Simulation summary

When tetragonal CaSrZr<sub>2</sub>O<sub>6</sub> (P4/mmm) is calculated with HSE06@PBE, the theoretical minimum vertical band gap is 5.588 eV.
When WC-type VN (P-6m2) is calculated with PBE, the elastic stiffness constant C<sub>33</sub> is 890.3 GPa and the elastic stiffness constant C<sub>44</sub> is 267.2 GPa.
When tetragonal Ba<sub>2</sub>SnTiO<sub>6</sub> (P4/mmm) is calculated with PBEsol, the volume per atom is 13.4 Å³ per atom.
When orthorhombic In<sub>3</sub>P<sub>2</sub>As (Imm2) is calculated with GFN1-xTB (tight binding), the polycrystalline shear modulus in the Voigt-Reuss-Hill approximation is 20.50 GPa, the modulus of elasticity (Hill average) is 55.43 GPa, the Poisson's ratio (Hill) is 0.352, the Vickers hardness (empirical model) is 3.096 GPa, the longitudinal wave speed c<sub>L</sub> in a polycrystal is 4.264 km/s and the polycrystalline shear wave velocity is 2.039 km/s.
When trigonal HfTe<sub>2</sub> (P-3m1) (uniaxial strain ε = -3% along [1-100]) is calculated with PBE+D3(BJ), the volume per atom is 28.0 Å³ per atom.
We ran PBE on Co3NiSi8 (Pm-3m) (at 4 GPa) and found that its theoretical bandgap energy is 0.00 eV.
When unstrained Cu3Sn (Cmcm) is measured, the band gap is 0 eV (metallic, no gap). We ran PBEsol on Cu3Ti-type Cu<sub>3</sub>Sn (+3.6% biaxial strain parallel to (001)) and found that its theoretical bandgap energy is 0.00 eV.
When LiGaGe-type LiZnSb is calculated with PBE, the theoretical minimum vertical band gap is 0.403 eV.
When GaSbSe2Te (R3m) is calculated with PET-OMAD-S+D3(BJ) (machine-learned potential) (remark: without LO-TO splitting), the ω<sub>max</sub>(Γ) is 217 cm-1.
When CaSb2O6 (P-31m) is measured, the volume is 13.27 Å³/atom (294 K, diffraction). We ran PBEsol on PbSb2O6-type CaSb<sub>2</sub>O<sub>6</sub> (P-31m) and found that its volume per atom is 13.4 Å³ per atom.
We ran MACE-MPA-0+D3(BJ) (machine-learned potential) on monoclinic HfPtS<sub>4</sub> (P2/m) (uniaxial strain ε = -4.5% along [001]) and found that its strain energy is 11.76 meV atom⁻¹ and its uniaxial stress (tension positive) is -4.201 GPa.
When monoclinic SiGe (Cm) (uniaxial strain ε = +0.8% along [010]) is calculated with Tersoff (force field), the strain energy is 0.609 meV atom⁻¹ and the uniaxial stress (tension positive) is 1.146 GPa.
In the lab, MoAs2 (C2) shows a volume of 16.77 Å³/atom (diffraction). We ran PBEsol on cubic MoAs<sub>2</sub> (Pa-3) and found that its volume per atom is 19.7 Å³ per atom.
In experiments on Si (Fd-3m), the bulk modulus is 99 GPa (experimental reference value). When hexagonal diamond Si (P63/mmc) is calculated with PBE, the compression modulus is 89 GPa.
We ran PBE on orthorhombic TaW<sub>4</sub>Nb<sub>3</sub> (Cmmm) ([001], [010] shear strain component = +6.75%) and found that its density of states within about 0.2 eV of the Fermi energy is 0.701 states/eV per atom, its strain energy is 25.17 meV atom⁻¹ and its τ<sub>shear</sub> is 6.880 GPa.
When orthorhombic Pb<sub>2</sub>ZrTiO<sub>6</sub> (Pmm2) (-1.5% biaxial strain parallel to (100)) is calculated with PBE (remark: doubtful), the effective mass of electrons is 0.32 m_e.
When monoclinic AgGaSSe (Pc) (P1 ordering, 50% unlike pairs) is calculated with RPBE, the directional harmonic mean hole mass ⟨1/m<sub>h</sub>*⟩⁻¹ is 0.290 m_e and the E − E(I212121 ordering) is 4.841 meV atom⁻¹.
When an atomically thin sheet of W<sub>2</sub>MoS<sub>5</sub>Se (uniaxial ε = +1% along the shortest lattice translation) is calculated with HSE06@PBE (remark: doubtful), the E<sub>vac</sub> − E<sub>VBM</sub> is 5.96 eV.
We ran PET-OMat-S (machine-learned potential) on hcp Re (P6<sub>3</sub>/mmc) (+3% biaxial strain parallel to (11-20)) and found that its strain energy is 46.24 meV atom⁻¹ and its mean in-plane stress (negative in compression) is 15.95 GPa.
When rhombohedral ZnSnS<sub>3</sub> (R3c) is calculated with revPBE+D3 (remark: doubtful: it includes the strain energy of another functional's geometry), the E<sub>form</sub> is -0.56 eV/atom.
We ran r²SCAN on monoclinic WGeSi (Cm) and found that its volume per atom is 14.2 Å³ per atom.
When beta′-AgZn (Pm-3m) is calculated with LDA (remark: without LO-TO splitting), the ω<sub>max</sub>(Γ) is 170 cm-1.
Experimentally, unstrained ZnS (β, F-43m) has a band gap of 3.6 eV (0 K). When zinc-blende ZnS (uniaxial strain ε = -1% along [111]) is calculated with WC, the theoretical minimum vertical band gap is 1.992 eV.
We ran PET-MAD-S 1.6 (machine-learned potential) on RuCoPt2Si8 (P2/m, #10) (pressure: 2.5 GPa) and found that its volume per atom is 14.6 Å³ per atom.